Crystal & Method & Calculated minimum direct band gap [eV] & expt. \\
\hline
B2 NaI & HSE06@PBE & 3.643 & NaI (Fm-3m): band gap 5.9 eV (at an uncertain temperature) \\